Crystal  Space group  Case  Functional  Remark  Result  expt.
minium (Pb3O4)  -  -1% uniaxial strain along [100]  PET-OMAD-S (machine-learned potential)  -  cell volume per atom 18.7 A^3/atom  unstrained Pb3O4 (P42/mbc): volume 18.20 Å³/atom (293 K, diffraction)
Al3InN4  Pm-3m  -  PET-MAD-S 1.6 (machine-learned potential)  -  cell volume per atom 9.5 A^3/atom  -
MgScSe2I  I-4m2  at 1.5 GPa  HSE03  -  calculated bandgap 2.46 eV  -
ZrTiMo2Si4  Pmm2  -  PET-OMat-S (machine-learned potential)  -  cell volume per atom 15.7 A^3/atom  -
TiRe12Mn4Ru12  I-43m  -  DFT-PBE  -  E_f -0.02 eV per atom  -
Zr2Nb3C2N3  I4mm  -3% biaxial strain in the (100) plane  DFT-PBE  -  density of electronic states g(E) within roughly 0.2 eV on either side of the Fermi level 0.400 states/eV per atom; strain energy 34.52 meV atom⁻¹; mean biaxial stress (tension positive) -16.72 GPa  -
GaAlBi2  P-4m2  -  DFT (r2SCAN)  -  cell volume per atom 32.2 A^3/atom  -
CrPtS4  P2/m  +1.5% uniaxial strain along [001]  DFT-PBE  -  magnetic moment 0.41 μB/atom  -
Sc2GaAlO6  P-6m2  -3.6% biaxial strain in the (11-20) plane, other dimensions held  SevenNet-0 (machine-learned potential)  -  strain energy 39.31 meV atom⁻¹; mean biaxial stress (tension positive) -17.24 GPa  -
Cu8S5Se3  P3m1  -  DFT-PBEsol  -  cell volume per atom 17.9 A^3/atom  -
Sr10Ge3Si3  F222  -  PET-OMAD-S (machine-learned potential)  -  cell volume per atom 31.3 A^3/atom  -
LaCr4Fe5Ge4  I4/mcm  -  DFT-PBE  -  E_f -0.11 eV per atom  -
PdPtCo2O4  C2/m  +3% biaxial strain in the (100) plane  PET-OMAD-S (machine-learned potential)  -  cell volume per atom 10.5 A^3/atom  -
rorisite (CaFCl)  -  +2.4% biaxial strain in the (100) plane  AM05  doubtful  directionally averaged hole effective mass (harmonic mean) 1.504 m_0  -
Sb2SSeTe  -  2D sheet, +1.5% biaxial strain in its plane  PBE+D3(BJ)  without LO-TO splitting  highest Γ-point phonon frequency 236 cm^-1  -
Ge3Si5  Cmm2  -  AM05  -  frequency of the lowest Γ-point optical mode (negative values denote imaginary frequencies) 86.72 cm^-1  -
TiNb2CN2  P-3m1  -  r2SCAN+rVV10  doubtful: it includes the strain energy of another functional's geometry  E_f -1.34 eV per atom  -
Cs2LiIrC6N6  Fm-3m  -  GLLB-SC  -  effective mass of electrons 1.55 m_0  -
MnFe2Si  R-3m  -1% biaxial strain in the (11-20) plane  DFT-PBE  doubtful  density of electronic states g(E) within roughly 0.4 eV on either side of the Fermi level 0.732 states/eV per atom; highest spin magnetic moment among all atomic sites 2.526 μ_B; strain energy 3.333 meV atom⁻¹; mean biaxial stress (tension positive) -4.894 GPa  -
RbZr2PCl6  P4/mmm  -  DFT-PBE  -  density of electronic states g(E) within roughly 0.2 eV on either side of the Fermi level 1.242 states/eV per atom  -
TaVSe5  Pmc2_1  -  DFT (LDA)  -  density of electronic states g(E) within roughly 0.4 eV on either side of the Fermi level 0.539 states/eV per atom; electron spin polarization in an energy window around E_F 27.85 %; highest spin magnetic moment among all atomic sites 1.065 μ_B  -
ZrTiSeS3O2  -  2D sheet  hybrid DFT (HSE06)  -  calculated bandgap 1.62 eV  -
Al3Nb3N8  Pm  -  PET-OMat-S+D3(BJ) (machine-learned potential)  -  Voigt–Reuss–Hill shear modulus 42.73 GPa; Young's modulus (Voigt–Reuss–Hill average) 116.0 GPa; isotropic Poisson ratio (VRH) 0.357; polycrystalline longitudinal sound velocity 6.805 km s⁻¹; transverse sound velocity v_t of the polycrystalline aggregate 3.209 km s⁻¹; θ_D from the mean sound velocity 451.8 K  -
Au3AlGa2S3Se3  Cm  -  DFT (LDA)  -  density of electronic states g(E) within roughly 0.4 eV on either side of the Fermi level 0.214 states/eV per atom  -